GeSi2 (space group P3m1, no. 156)
functional: PBEsol
remark: without LO-TO splitting
highest zone-center phonon frequency: 488 cm-1

MgNb2Ti (space group P4/mmm)
functional: LAK
calculated band gap: 0.00 eV

CdMnV (space group I4mm, no. 107)
functional: HSE06
elastic Debye temperature: 447.1 K

Sn4GeTe5 (space group R-3m)
functional: GAM
formation energy: -0.13 eV/atom

BaBiAsO6 (space group P312)
functional: r2SCAN
volume: 15.5 Å³/atom

TiSiC2 (space group Pmc21)
functional: r2SCAN
formation energy: -0.28 eV/atom

AuCsSe3 (space group C2/c, no. 15), +3.6% shear strain between [001] and [010]
functional: r2SCAN
lowest optical phonon at the zone centre (negative if imaginary): 15.71 cm⁻¹

Mo2TiS3Se3 (space group P3m1)
functional: rVV10
elastic constant C33: 49.77 GPa
elastic constant C44: 16.19 GPa
Poisson's ratio (Hill average): 0.240

MgCd2ZnO4 (space group R3m)
functional: HSE06
calculated band gap: 1.55 eV

MgMoN2 (space group P63/mmc), +2% uniaxial strain along [0001], other dimensions held
functional: r2SCAN
mean distance to the nearest neighbour: 2.139 Å
shortest distance from Mg to its first shell of neighbours: 2.173 Å
longest distance from Mg to its first shell of neighbours: 2.173 Å

ordered ZnS0.25Se0.75 (space group Cm, no. 8), -0.5% biaxial strain in the (001) plane
functional: r2SCAN
lattice constant a: 13.06 Å
lattice constant b: 3.937 Å
lattice constant c: 6.880 Å
density: 5.053 g/cm³
mean distance to the nearest neighbour: 2.389 Å
shortest distance from S to its first shell of neighbours: 2.333 Å

half-Heusler PdSbSc (space group F-43m, no. 216), +1.5% biaxial strain in the (001) plane, other dimensions held
functional: PBEsol+DMFT
largest lasting moment of a d shell in the paramagnet: 0.000 μB
largest instantaneous moment of a d shell: 0.730 μB

BeHg2Te4Zn (space group R3m, no. 160), +2.4% biaxial strain in the (10-10) plane
functional: evGW0@r2SCAN
calculated smallest direct gap: 0.534 eV

MoSe4Ti (space group P-6m2, no. 187)
functional: r2SCAN+rVV10
remark: without LO-TO splitting
highest zone-center phonon frequency: 341 cm-1

LaLu3Se4F4 (space group Imm2)
functional: HSE06
remark: doubtful: the cell and its end members may not have kept one structure
energy of mixing from LuSeF and LaSeF in the Cmcm structure: 25.92 meV/atom

Sn2Te5 (space group C2/m, no. 12)
functional: PET-MAD-S 1.6 (machine-learned potential)
shear modulus (Hill average): 10.39 GPa
Young's modulus (Hill average): 25.21 GPa
Poisson's ratio (Hill average): 0.213
longitudinal speed of sound in a polycrystal: 2.239 km/s
transverse speed of sound in a polycrystal: 1.352 km/s
elastic Debye temperature: 134.1 K

Ga4Al3N7 (space group R3m)
functional: HSE06
formation energy: -0.61 eV/atom

Mg3Pt4Zn (space group I4/mmm)
functional: PBEsol
density of states within about 0.2 eV of the Fermi level: 0.231 states/eV per atom
shear modulus (Hill average): 66.96 GPa
Young's modulus (Hill average): 175.1 GPa
elastic constant C11: 228.2 GPa
elastic constant C12: 111.5 GPa
elastic constant C13: 128.3 GPa

Ga7NSb6 (space group I-4m2)
functional: PET-OMAD-S (machine-learned potential)
formation energy: 0.00 eV/atom

Zr2TiNbGe2 (space group P-4m2)
functional: PBEsol
elastic constant C33: 306.9 GPa
elastic constant C44: 89.18 GPa
Drude plasma energy (mean over directions): 3.548 eV
Drude plasma energy (in the basal plane): 3.791 eV
Drude plasma energy (along c): 3.002 eV
resistivity times mean free path, ρλ (mean over directions): 15.77 10⁻¹⁶ Ω m²

B3W2 (space group Imm2, no. 44)
functional: revTPSS
density of states within about 0.2 eV of the Fermi level: 0.265 states/eV per atom

Hg5Mg2Te7 (space group R3m, no. 160)
functional: HSE06
calculated band gap: 0.36 eV

CdZn2HgSeTe3 (space group Cm), -1% biaxial strain in the (001) plane
functional: r2SCAN+D3(BJ)
volume: 29.5 Å³/atom

ordered ZrCuGe0.5Si0.5Sb (space group P-4m2, no. 115)
functional: PET-MAD-S 1.6 (machine-learned potential)
volume: 18.5 Å³/atom

Cr2O8W (space group P-3m1, no. 164)
functional: r2SCAN+rVV10
volume: 13.4 Å³/atom

Bi2LaNaO6 (space group R3, no. 146)
functional: HSE06
mean electron effective mass: 0.45 m_e

zinc blende CdS (space group F-43m, no. 216)
functional: r2SCAN
calculated band gap: 1.54 eV
experiment: band gap = 2.5 eV

InMg3Ni2Sc4 (space group Amm2, no. 38)
functional: r2SCAN
density: 4.061 g/cm³
mean distance to the nearest neighbour: 2.812 Å
lattice constant a: 4.528 Å
lattice constant b: 4.540 Å
lattice constant c: 19.29 Å
mean distance from Mg to its 12 nearest neighbours: 3.170 Å

Mo4TaZr (space group F-43m, no. 216)
functional: MS2
volume: 17.5 Å³/atom

Au2In2SbSn (space group R3m, no. 160)
functional: PET-OMAD-S (machine-learned potential)
remark: without LO-TO splitting
highest zone-center phonon frequency: 128 cm-1

ordered Ba0.5Sr0.5CuSb (space group Imm2, no. 44)
functional: mTASK
calculated band gap: 0.34 eV

AgPdZr (space group I4mm, no. 107)
functional: PBEsol
bulk modulus: 150 GPa